Calculated properties

We ran BEEF-vdW on BaZn2Si [P63/mmc] and found that its ΔE<sub>f</sub> is -0.17 eV atom⁻¹.

We ran GGA-PBEsol on Zr<sub>4</sub>Pt<sub>2</sub>NiPd [P1] (P1 order with 67% unlike pairs) and found that its ΔE<sub>f</sub> is -0.83 eV atom⁻¹.

When U<sub>3</sub>Si [I4/mcm] is calculated with r²SCAN, the ΔE<sub>f</sub> is -0.24 eV atom⁻¹. Experimentally, it has a formation enthalpy of -100 kJ/mol (fluorine bomb calorimetry).

We ran r²SCAN on Ca<sub>3</sub>SnSe<sub>4</sub> [P4/mmm] and found that its ΔE<sub>f</sub> is -1.83 eV atom⁻¹.

We ran DFT-LDA on MoPt<sub>3</sub>Te<sub>8</sub> [C2/m] (remark: doubtful: it includes the strain energy of another functional's geometry) and found that its ΔE<sub>f</sub> is -0.17 eV atom⁻¹.

We ran r2SCAN+rVV10 on Ga<sub>4</sub>N<sub>3</sub>P [R3m] and found that its ΔE<sub>f</sub> is -0.47 eV atom⁻¹.

When Sr<sub>2</sub>SnPbO<sub>6</sub> [C2/m] is calculated with MACE-MPA-0 (machine-learned potential), the ΔE<sub>f</sub> is -2.12 eV atom⁻¹.

When InBi<sub>2</sub>Se<sub>4</sub> [Pbam] is calculated with MACE-MPA-0 (machine-learned potential) (remark: doubtful: it relaxed to a cell whose proportions differ from the given one's by over 8%), the ΔE<sub>f</sub> is -0.37 eV atom⁻¹.